compound  space group  functional  mean atomic volume [Å³/atom]  measured
CrMgCa2N4  Pmn21  r2SCAN  14.4  -
pyrochlore Ru2Cd2O7  -  r2SCAN  11.8  -
YPSe2S2  P-1  r2SCAN+rVV10  24.9  -
HgCu2O4  I41/amd  r2SCAN  12.4  -
HgCu2GeSe3S  Cm  r2SCAN  22.3  -
glaserite-type V2ScK3O8  -  r2SCAN  15.2  volume = 15.36 Å³/atom (293 K, diffraction)
BiMgBa2As  Cmc21  r2SCAN+rVV10  36.0  -
MnBr2  P-3m1  r2SCAN+U+rVV10  26.9  -